FrBe2BO3F2 (R32)
functional: r2SCAN
remark: without LO-TO splitting
ω_max(Γ): 1295 cm⁻¹

Ta2BaO6 (C2/m, #12)
functional: r2SCAN
remark: without LO-TO splitting
ω_max(Γ): 851 cm⁻¹

ordered YInSe2.5S0.5 (Cm, #8), -3% uniaxial strain along [001]
functional: r²SCAN+D3(BJ)
remark: without LO-TO splitting
ω_max(Γ): 293 cm⁻¹

SbRh3 (Pm-3m, #221)
functional: rVV10
remark: without LO-TO splitting
ω_max(Γ): 215 cm⁻¹

Zn2CdS2Se (C222, #21), +1.5% biaxial strain in the (001) plane
functional: HISS
remark: without LO-TO splitting
ω_max(Γ): 322 cm⁻¹

AuTi3 (P4/mmm, #123), on the lattice of Ti3Cu
functional: MACE-MPA-0 (machine-learned potential)
remark: without LO-TO splitting
ω_max(Γ): 303 cm⁻¹

KCuC2 (P4/mmm)
functional: LDA
remark: without LO-TO splitting
ω_max(Γ): 2001 cm⁻¹
observed: KCuC2 (P42/mmc): highest zone-centre phonon = 1959 cm⁻¹ (powder, Raman)

vulcanite CuTe
functional: optPBE-vdW
remark: without LO-TO splitting
ω_max(Γ): 194 cm⁻¹

Zr5Ag (P4/mmm)
functional: PBEsol
remark: without LO-TO splitting
ω_max(Γ): 197 cm⁻¹

Cs2SeCl4Br2 (I4/mmm, #139), +3% biaxial strain in the (001) plane, other dimensions held
functional: PBEsol
remark: without LO-TO splitting
ω_max(Γ): 259 cm⁻¹

CdP2 (Pna21, #33), -2.4% biaxial strain in the (001) plane
functional: HSE06
remark: without LO-TO splitting
ω_max(Γ): 485 cm⁻¹
observed: unstrained CdP2 (P43212): highest zone-centre phonon = 465.7 cm⁻¹ (single crystal, infrared reflectance)

Ga7P3As2Sb2 (R3m, #160)
functional: PBEsol
remark: without LO-TO splitting
ω_max(Γ): 361 cm⁻¹